Computed values

Calculations on FeNiZn4Ag2 (P4/mmm) with PET-OMat-S (machine-learned potential) yield a Voigt–Reuss–Hill shear modulus of 39.27 GPa, a modulus of elasticity (Hill average) of 104.5 GPa, a second-order elastic constant C11 of 170.8 GPa, a second-order elastic constant C12 of 57.02 GPa, a second-order elastic constant C13 of 88.82 GPa and a second-order elastic constant C33 of 116.6 GPa.
With MACE-MPA-0 (machine-learned potential), we obtain for Gd4BiSbO4 (P4/mmm) (1 + 1 superlattice) a Voigt–Reuss–Hill shear modulus of 32.82 GPa, a modulus of elasticity (Hill average) of 85.68 GPa, a Poisson's ratio νH in the Hill approximation of 0.305, a speed of sound (longitudinal, polycrystalline) of 3.783 km/s, a speed of sound (shear waves, polycrystal) of 2.003 km/s and a θD^el of 242.4 K.
Calculations on SrO (P63/mmc) with r²SCAN yield a Voigt–Reuss–Hill shear modulus of 48.80 GPa, a modulus of elasticity (Hill average) of 124.0 GPa, a second-order elastic constant C11 of 155.5 GPa, a second-order elastic constant C12 of 68.11 GPa, a second-order elastic constant C13 of 32.31 GPa and a second-order elastic constant C33 of 238.6 GPa. As measured, SrO (Fm-3m) has a shear modulus of 58.7 GPa. As measured, SrO (cubic, Fm-3m) has a Young's modulus of 143 GPa (polycrystal, 293 K).
Calculations on CsKTlGaPb2 (Pm) (2:2 superlattice) with PET-OMat-S (machine-learned potential) yield a Voigt–Reuss–Hill shear modulus of 6.50 GPa, a modulus of elasticity (Hill average) of 16.81 GPa, a Poisson's ratio νH in the Hill approximation of 0.293, a speed of sound (longitudinal, polycrystalline) of 1.906 km/s, a speed of sound (shear waves, polycrystal) of 1.032 km/s and a θD^el of 101.1 K.
With PET-OMat-S (machine-learned potential), we obtain for GdInAl2 (P4/mmm) a Voigt–Reuss–Hill shear modulus of 47.94 GPa, a modulus of elasticity (Hill average) of 116.5 GPa, a second-order elastic constant C11 of 126.0 GPa, a second-order elastic constant C12 of 50.69 GPa, a second-order elastic constant C13 of 33.98 GPa and a second-order elastic constant C33 of 123.8 GPa.
Calculations on AuZn3 (I4/mmm) with PET-OMat-S (machine-learned potential) yield a Voigt–Reuss–Hill shear modulus of 18.32 GPa, a modulus of elasticity (Hill average) of 51.56 GPa, a second-order elastic constant C11 of 114.1 GPa, a second-order elastic constant C12 of 84.27 GPa, a second-order elastic constant C13 of 80.20 GPa and a second-order elastic constant C33 of 119.3 GPa.
With MACE-MPA-0 (machine-learned potential), we obtain for SrCaMg4In2O2 (P4/mmm) (1:1 superlattice) a Voigt–Reuss–Hill shear modulus of 26.73 GPa, a modulus of elasticity (Hill average) of 68.79 GPa, a second-order elastic constant C11 of 63.71 GPa, a second-order elastic constant C12 of 52.29 GPa, a second-order elastic constant C13 of 38.31 GPa and a second-order elastic constant C33 of 102.5 GPa.
Calculations on NiCo3Al2 (P4/mmm) with PET-OMat-S (machine-learned potential) yield a Voigt–Reuss–Hill shear modulus of 83.65 GPa, a modulus of elasticity (Hill average) of 216.3 GPa, a second-order elastic constant C11 of 220.5 GPa, a second-order elastic constant C12 of 153.2 GPa, a second-order elastic constant C13 of 147.4 GPa and a second-order elastic constant C33 of 231.0 GPa.
With EAM (force field), we obtain for AgPtCu2 (P2/m) (1:1 superlattice) a Voigt–Reuss–Hill shear modulus of 42.49 GPa, a modulus of elasticity (Hill average) of 114.7 GPa, a Poisson's ratio νH in the Hill approximation of 0.350, a speed of sound (longitudinal, polycrystalline) of 3.751 km/s, a speed of sound (shear waves, polycrystal) of 1.802 km/s and a θD^el of 252.4 K.
With PET-OMat-S (machine-learned potential), we obtain for Ti2In2N (R-3m) a Voigt–Reuss–Hill shear modulus of 50.06 GPa, a modulus of elasticity (Hill average) of 128.8 GPa, a second-order elastic constant C11 of 169.1 GPa, a second-order elastic constant C12 of 49.11 GPa, a second-order elastic constant C13 of 64.40 GPa and a second-order elastic constant C33 of 222.4 GPa.
Calculations on Ca2VO3 (P-3m1) with MACE-MPA-0 (machine-learned potential) (remark: not the ground state) yield a Voigt–Reuss–Hill shear modulus of 84.38 GPa, a modulus of elasticity (Hill average) of 206.4 GPa, a second-order elastic constant C11 of 240.9 GPa, a second-order elastic constant C12 of 72.28 GPa, a second-order elastic constant C13 of 66.52 GPa and a second-order elastic constant C33 of 226.7 GPa.
With MACE-MPA-0 (machine-learned potential), we obtain for Y2AuZn (Pmma) a Voigt–Reuss–Hill shear modulus of 30.52 GPa, a modulus of elasticity (Hill average) of 79.66 GPa, a Poisson's ratio νH in the Hill approximation of 0.305, a speed of sound (longitudinal, polycrystalline) of 3.723 km/s, a speed of sound (shear waves, polycrystal) of 1.971 km/s and a θD^el of 229.8 K.
With MACE-MPA-0 (machine-learned potential), we obtain for Hf2CTe (R3m) a Voigt–Reuss–Hill shear modulus of 84.51 GPa, a modulus of elasticity (Hill average) of 214.5 GPa, a second-order elastic constant C11 of 261.2 GPa, a second-order elastic constant C12 of 100.3 GPa, a second-order elastic constant C13 of 100.4 GPa and a second-order elastic constant C33 of 270.5 GPa.
With EAM (force field), we obtain for Au4TiCu (C2/m) (2:2 superlattice) (remark: doubtful: it relaxed to a cell whose proportions differ from the given one's by over 8%) a Voigt–Reuss–Hill shear modulus of 30.67 GPa, a modulus of elasticity (Hill average) of 85.96 GPa, a Poisson's ratio νH in the Hill approximation of 0.402, a speed of sound (longitudinal, polycrystalline) of 3.514 km/s, a speed of sound (shear waves, polycrystal) of 1.425 km/s and a θD^el of 188.8 K.
With PET-OMat-S (machine-learned potential), we obtain for LaNi2Pb (Pmma) a Voigt–Reuss–Hill shear modulus of 21.64 GPa, a modulus of elasticity (Hill average) of 58.72 GPa, a highest phonon frequency at q = 0 for the cell used in the calculation of 233.1 1/cm, a Poisson's ratio νH in the Hill approximation of 0.357, a speed of sound (longitudinal, polycrystalline) of 3.220 km/s and a speed of sound (shear waves, polycrystal) of 1.520 km/s.
With PBEsol, we obtain for AgGaS2 (P-4m2) a Voigt–Reuss–Hill shear modulus of 22.80 GPa, a modulus of elasticity (Hill average) of 61.89 GPa, a second-order elastic constant C11 of 109.9 GPa, a second-order elastic constant C12 of 37.90 GPa, a second-order elastic constant C13 of 63.72 GPa and a second-order elastic constant C33 of 105.4 GPa. Measurements on AgGaS2 (I-42d) find a shear modulus of 19 GPa and a Young's modulus of 52 GPa.
Calculations on MoNi3Cu2Pd2 (Pm) (2:2 superlattice) with EAM (force field) yield a Voigt–Reuss–Hill shear modulus of 39.75 GPa, a modulus of elasticity (Hill average) of 107.8 GPa, a Poisson's ratio νH in the Hill approximation of 0.355, a speed of sound (longitudinal, polycrystalline) of 4.271 km/s, a speed of sound (shear waves, polycrystal) of 2.022 km/s and a θD^el of 287.6 K.
With rigid-ion Morse (force field), we obtain for ordered Sr0.5Ca0.5O (P-3m1) (3:3 superlattice) a Voigt–Reuss–Hill shear modulus of 51.85 GPa, a modulus of elasticity (Hill average) of 131.7 GPa, a Poisson's ratio νH in the Hill approximation of 0.270, a speed of sound (longitudinal, polycrystalline) of 6.141 km/s, a speed of sound (shear waves, polycrystal) of 3.448 km/s and a θD^el of 461.1 K.
With PET-OMat-S (machine-learned potential), we obtain for SrCaNi2Sn2Ge4 (Amm2) (1:1 superlattice) a Voigt–Reuss–Hill shear modulus of 26.37 GPa, a modulus of elasticity (Hill average) of 70.15 GPa, a Poisson's ratio νH in the Hill approximation of 0.330, a speed of sound (longitudinal, polycrystalline) of 4.123 km/s, a speed of sound (shear waves, polycrystal) of 2.076 km/s and a θD^el of 251.3 K.
With MACE-MPA-0 (machine-learned potential), we obtain for Ni2CuAuSn8 (P4/mmm) (1:1 superlattice) a Voigt–Reuss–Hill shear modulus of 16.03 GPa, a modulus of elasticity (Hill average) of 44.75 GPa, a second-order elastic constant C11 of 96.35 GPa, a second-order elastic constant C12 of 69.76 GPa, a second-order elastic constant C13 of 50.71 GPa and a second-order elastic constant C33 of 111.8 GPa.
With PET-OMat-S (machine-learned potential), we obtain for MnPd4Cu3 (P4/mmm) a Voigt–Reuss–Hill shear modulus of 41.34 GPa, a modulus of elasticity (Hill average) of 113.1 GPa, a second-order elastic constant C11 of 235.1 GPa, a second-order elastic constant C12 of 57.21 GPa, a second-order elastic constant C13 of 137.7 GPa and a second-order elastic constant C33 of 155.0 GPa.
Calculations on Ba2ScBiN6 (P4/mmm) (1:1 superlattice) with PET-MAD-S 1.6 (machine-learned potential) yield a Voigt–Reuss–Hill shear modulus of 27.11 GPa, a modulus of elasticity (Hill average) of 75.22 GPa and a Poisson's ratio νH in the Hill approximation of 0.387.
Calculations on MoWPt4 (Pmmm) (1 + 1 superlattice) with PET-MAD-S 1.6 (machine-learned potential) yield a Voigt–Reuss–Hill shear modulus of 134.9 GPa, a modulus of elasticity (Hill average) of 344.9 GPa, a Poisson's ratio νH in the Hill approximation of 0.278, a speed of sound (longitudinal, polycrystalline) of 4.762 km/s, a speed of sound (shear waves, polycrystal) of 2.642 km/s and a θD^el of 353.9 K.
Calculations on WRh2Cu (I4/mmm) with PET-OMat-S (machine-learned potential) yield a Voigt–Reuss–Hill shear modulus of 107.3 GPa, a modulus of elasticity (Hill average) of 281.6 GPa, a second-order elastic constant C11 of 324.6 GPa, a second-order elastic constant C12 of 195.5 GPa, a second-order elastic constant C13 of 208.1 GPa and a second-order elastic constant C33 of 380.3 GPa.